First-principles data

GdTi₄C₂O₄ (Cmc2₁, no. 36) by r²SCAN (remark: the magnetic order is undecided) -> largest site-resolved magnetic moment 6.83 Bohr magnetons, volume magnetization μ0M 0.64 T, abs(P(EF)) 4 %, energy by which FM order is favored over the best competing order 0.0 meV per magnetic atom
Ca₃SiO (R-3m, no. 166), (11-20)-oriented surface by r²SCAN -> surface energy γ 0.9 J/m2
CaPd₉Hg₂ (I4/mmm, no. 139), (118)-oriented surface by r²SCAN -> surface energy γ 1.2 J/m2
KTi3Sb5 (P6/mmm) by r2SCAN+rVV10 -> magnetic moment per atom 0.0 μB/atom
Sm₂Zr₂O₅SeS (C2/m, no. 12) by r²SCAN -> shear modulus μ 53 GPa, elastic modulus 141 GPa
K₃AgSn₃Se₈ (P4/nbm, no. 125) by r2SCAN+rVV10 -> shear modulus μ 13 GPa, elastic modulus 32 GPa
CuCdAlS₃ (Cm, no. 8) by r2SCANh -> V/N 20 A^3/atom
Sr₂MgTeO₆ (C2/m, no. 12), (111)-oriented surface by r²SCAN -> surface energy γ 1.4 J/m2
Na₁₄Tl (P4₂/mnm, no. 136), (001)-oriented surface by r²SCAN -> electron work function 2.6 eV
Cs₄Sn(SH)₃(SeH)₃ (R3c, no. 161) by HSE -> E_form -0.7 eV atom⁻¹
Li₃V₄B₁₀F₂ (R-3m, no. 166) by r²SCAN -> mean specific surface energy of the Wulff polyhedron 1.43 J/m2, flatness of the Wulff polyhedron 2.67, elongation ratio of the Wulff shape 1
Zr₄GaPb₂N₂ (P3m1, no. 156) by r²SCAN -> V/N 19 A^3/atom
MgSb2O6 (P42/mnm) by r2SCAN+rVV10 -> shear modulus μ 107 GPa, elastic modulus 272 GPa
ZrNb₂O₇ (C2/c, no. 15) by r²SCAN -> E_form -3.1 eV atom⁻¹
Al₃₉HfN₄₀ (Cm, no. 8) by r²SCAN (remark: the magnetic order is undecided) -> largest site-resolved magnetic moment 0.10 Bohr magnetons, volume magnetization μ0M 0.01 T
dithallium sulfide (P6₃/mmc, no. 194) by r2SCAN+rVV10 -> E_exfol 19.0 meV/Å², exfoliation energy without dispersion correction 6.6 meV/Å²
CmSb₁₂As₁₁Te₃₆ (Cm, no. 8) by r2SCAN+rVV10 -> V/N 32 A^3/atom
MgAu₂HfO₄ (Pbcm, no. 57) by r²SCAN -> mass per unit volume 10.14 g/cm³, energy relative to the most stable decomposition products 65 meV/atom, cohesion energy 5.43 eV atom⁻¹
BaThAl (R-3m), (0001) surface by r2SCAN+rVV10 -> electron work function 2.9 eV
Ti2Ru4SnSi (I41/amd) by r2SCAN+rVV10 -> V/N 14 A^3/atom
CaHgSe2 (Pnnm) by r²SCAN -> V/N 28 A^3/atom
BeSb₂ (C2/c, no. 15) by HSE -> calculated bandgap energy 0.6 eV
Ti₃NbN₄ (Pm-3m, no. 221), (100)-oriented surface by r²SCAN -> surface energy γ 1.5 J/m2
Pd₄Se (P-42₁c, no. 114), (112)-oriented surface by PET-MAD, on structures that it relaxed and DFT didn't (remark: on the PdSe side of (112), next to Pd) -> activation energy for dissociative chemisorption of CH₄(g) (ML potential energies and geometries) 0.49 eV, MLIP activation barrier Ea for dissociation of adsorbed CH₄ at MLIP-optimized geometries 0.82 eV, transition-state energy for CH₄ dissociation (MLIP energies and geometries) 0.49 eV, machine-learned force field (MLFF) energy of side-by-side CH₄ dissociation products at MLFF-optimized geometries 0.17 eV
Sr₅Ti₇O₁₉ (Pmma, no. 51) by r2SCAN+U -> E_form -3.4 eV atom⁻¹
zirconium nitride fluoride (P2₁/c, no. 14) by r2SCAN+rVV10 -> E_form -2.9 eV atom⁻¹
Mn₃Fe₂Ge₃ (P6₃/mcm, no. 193) by r²SCAN -> V/N 14 A^3/atom
Sn₁₃O₂₄(SO₄)₂ (Cmmm, no. 65) by HSE -> E_form -1.5 eV atom⁻¹
NaCdAlF₆ (P6₃22, no. 182) by a hybrid's calculation of manganese's light (HSE06 ΔSCF on r2SCAN+U's structure, scaled to measurement) -> Mn²⁺ photoluminescence (PL) energy 2.54 eV
Cs₂C₉ (P6/mmm, no. 191) by r2SCAN+rVV10 -> mass per unit volume 4.33 g/cm³, energy relative to the most stable decomposition products 64 meV/atom, cohesion energy 6.47 eV atom⁻¹, DOS at EF 0.30 per eV per atom
Hf₂GeSiO₈ (I-4, no. 82), interstitial Ni by r2SCAN, against HSE06's band edges -> donor level below the CBM 2.13 eV, ionization energy of the deepest defect level, measured from the nearer band edge 2.82 eV
PrAcAl2O6 (Fm-3m) by r²SCAN -> shear modulus μ 143 GPa, elastic modulus 349 GPa